{"compound": "Ga3ZnLa", "space_group": "#107", "method": "PET-OMAD-S (machine-learned potential)", "volume per atom [Å^3/atom]": 19}
{"compound": "AgCsO2", "space_group": "#47", "method": "vdW-DF-C09", "remark": "doubtful: it relaxed to a cell whose proportions differ from the given one's by over 8%", "volume per atom [Å^3/atom]": 18}
{"compound": "BaSrCaFeO5", "space_group": "Imm2", "system": "at 2 GPa", "method": "hybrid DFT (HSE06)", "volume per atom [Å^3/atom]": 14}
{"compound": "HfSrP2O8", "space_group": "#147", "method": "DFT (PBEsol)", "volume per atom [Å^3/atom]": 14}
{"compound": "Ba2CdWO6", "space_group": "I4/m", "method": "DFT-LDA", "volume per atom [Å^3/atom]": 14}
{"compound": "YZnAsO", "space_group": "R-3m", "method": "r2SCAN0", "volume per atom [Å^3/atom]": 17}
{"compound": "Y4AsN3", "space_group": "Pm-3m", "method": "optB86b-vdW", "volume per atom [Å^3/atom]": 17}
{"compound": "Sn3SSe3Te2", "space_group": "P3m1", "method": "BEEF-vdW", "volume per atom [Å^3/atom]": 31}
{"compound": "ZnV2O6", "space_group": "Amm2", "system": "at 2 GPa", "method": "r2SCAN+D3(BJ)", "volume per atom [Å^3/atom]": 14, "measured": "ZnV2O6 (C2) at ambient pressure: volume = 11.07 Å³/atom (diffraction)"}
{"compound": "Ag2SrBaP2", "space_group": "#164", "system": "biaxially strained by -2.4% in the (0001) plane", "method": "DFT (PBEsol)", "volume per atom [Å^3/atom]": 23}
{"compound": "Cu6NiRh", "space_group": "#123", "method": "GAM", "volume per atom [Å^3/atom]": 13}
{"compound": "AuPdCuLa", "space_group": "#47", "method": "vdW-DF3-opt1", "volume per atom [Å^3/atom]": 19}
{"compound": "Sn7C", "space_group": "#6", "method": "DFT (PBEsol)", "volume per atom [Å^3/atom]": 29}
{"compound": "Au2MgF8", "space_group": "#12", "system": "biaxially strained by -3% in the (001) plane", "method": "r2SCAN+D3(BJ)", "volume per atom [Å^3/atom]": 13, "measured": "unstrained Au2MgF8 (P21/c): volume = 14.02 Å³/atom (diffraction)"}
{"compound": "LuSr2PO6", "space_group": "#225", "system": "initial structure: R-3", "method": "TPSS", "volume per atom [Å^3/atom]": 12}
{"compound": "CdPt2Sc", "space_group": "#119", "method": "hybrid DFT (HSE06)", "volume per atom [Å^3/atom]": 17}
{"compound": "AlZnY2", "space_group": "#38", "method": "hybrid DFT (HSE06)", "volume per atom [Å^3/atom]": 24}
{"compound": "Cu3CsS2", "space_group": "#12", "method": "PET-OMat-S (machine-learned potential)", "volume per atom [Å^3/atom]": 20}
{"compound": "SnTaV2", "space_group": "#63", "system": "biaxially strained by -1.5% in the (001) plane", "method": "PET-OMat-S (machine-learned potential)", "volume per atom [Å^3/atom]": 16}
{"compound": "NiWTi2", "space_group": "#225", "system": "+1% strain applied along the [001] axis", "method": "EAM (force field)", "volume per atom [Å^3/atom]": 16}
{"compound": "TlNa2KBr3Cl", "space_group": "#6", "method": "HSE03", "volume per atom [Å^3/atom]": 31}
{"compound": "ScLaS2", "space_group": "#123", "method": "SevenNet-0 (machine-learned potential)", "volume per atom [Å^3/atom]": 22}
{"compound": "gittinsite (ZrCaSi2O7)", "method": "DFT (PBEsol)", "volume per atom [Å^3/atom]": 12, "measured": "volume = 12.38 Å³/atom (diffraction)"}
{"compound": "RbCsO", "space_group": "#216", "method": "DFT-LDA", "volume per atom [Å^3/atom]": 25}